First-principles data

Within PBEsol+U, Sr2UCoO6 (space group Fm-3m) is found to have a net spin moment of 0.30 μB/atom. NbCo2 (space group P63/mmc) (biaxial ε∥ = +1.6%, (0001) plane) was studied in optB88-vdW, where its net spin moment equals 0.23 μB/atom. Within DFT-r2SCAN, MnFeCo2Ni4 (space group Pmm2) is found to have a net spin moment of 1.60 μB/atom. Within mBEEF, Ti3Cr3C4 (space group P3m1) is found to have a net spin moment of 0.60 μB/atom. Ti2FeIr2PdAl2 (space group P-4m2) was studied in TM, where its net spin moment equals 0.07 μB/atom. Within DFT (LDA), C18H19Cl2FeN6O3S2 (space group Cc) is found to have a net spin moment of 0.10 μB/atom. K4IrS4 (space group C2/m) was studied in DFT-r2SCAN (remark: not the ground state), where its net spin moment equals 0.33 μB/atom. Within TASK, MnNi2Al3 (space group P4/mmm) is found to have a net spin moment of 0.00 μB/atom. Within WC, Au2CoSn (space group P4/mmm) is found to have a net spin moment of 0.38 μB/atom. FePt3 (space group I4/mmm) (biaxial ε∥ = -1.5%, (001) plane) was studied in DFT-HSE06, where its net spin moment equals 1.16 μB/atom. In experiments on unstrained Fe0.25Pt0.75 (alloy, Fm-3m), the saturation moment per atom is 0.94 μB (4.2 K, magnetization). ZnPt4Ni2Pd2 (space group Imm2) was studied in TM, where its net spin moment equals 0.27 μB/atom. Sr3CoZnO6 (space group R-3c) (in the ferromagnetic phase) was studied in DFT-PBEsol, where its net spin moment equals 0.09 μB/atom. Within mTASK, Eu3SnSeTe3 (space group R3m) is found to have a net spin moment of 2.62 μB/atom. Fe2CoNiB4 (space group Amm2) (biaxial ε∥ = -0.5%, (010) plane) was studied in DFT-r2SCAN, where its net spin moment equals 0.24 μB/atom. Within DFT-PBEsol, Ni3Pd (space group Imm2) is found to have a net spin moment of 0.56 μB/atom. In the lab, Ni0.75Pd0.25 (alloy, Fm-3m) shows a saturation moment per atom of 0.59 μB. β1-K2UF6 was studied in BEEF-vdW, where its net spin moment equals 0.22 μB/atom. Fe12Co3Ni (space group Pm-3m) was studied in AM05, where its net spin moment equals 2.28 μB/atom. Within DFT-r2SCAN, LaMnSiN (space group P4/nmm) is found to have a net spin moment of 0.52 μB/atom. BaLuMn2O6 (space group P4/mmm) was studied in DFT-PBEsol, where its net spin moment equals 0.69 μB/atom. La2MnZnAs2S2 (space group P-4m2) (+1% biaxial strain in the (100) plane, other dimensions held) was studied in DFT-HSE06, where its net spin moment equals 0.00 μB/atom. SrReF6 (space group R-3) was studied in PBEsol+SOC, where its net spin moment equals 0.36 μB/atom. VSn2PtS8 (space group P2/m) was studied in vdW-DF2, where its net spin moment equals 0.09 μB/atom. Nb2Co (space group P-3m1) (at the lattice parameters of Nb2Ru) was studied in rSCAN, where its net spin moment equals 0.47 μB/atom. Within PBEsol+SOC, MnFe2Pb3 (space group Cmmm) is found to have a net spin moment of 1.31 μB/atom. CrRhPtPd (space group P4mm) (biaxial ε∥ = +1.5%, (100) plane) was studied in DFT-HSE06, where its net spin moment equals 0.00 μB/atom. Mn3Ga2Si (space group Cmmm) (at the lattice parameters of Mn3Al2Si) was studied in OFR2, where its net spin moment equals 1.20 μB/atom. Within TASK, Fe3B2 (space group P4/mbm) is found to have a net spin moment of 1.45 μB/atom. Within rVV10, RePt3S8 (space group C2/m) is found to have a net spin moment of 0.16 μB/atom. Within TASK, CrRh4NiAl2 (space group P4/mmm) (at the lattice parameters of CrRh4NiGa2) is found to have a net spin moment of 0.62 μB/atom. Within DD-r2SCANH, C4H12CuN2O4 (space group P21/c) is found to have a net spin moment of 0.04 μB/atom. Within BLYP, Ti2RuFeO6 (space group Cm) is found to have a net spin moment of 0.41 μB/atom. UFeAl (space group P-62m) was studied in PBEsol+SOC (remark: doubtful), where its net spin moment equals 0.10 μB/atom.